Calculated properties

compound, method, calculated VBM–CBM gap [eV], measured
trirutile MgSb₂O₆, HSEsol, 3.06, "optical gap = 4.3 eV (powder, optical)"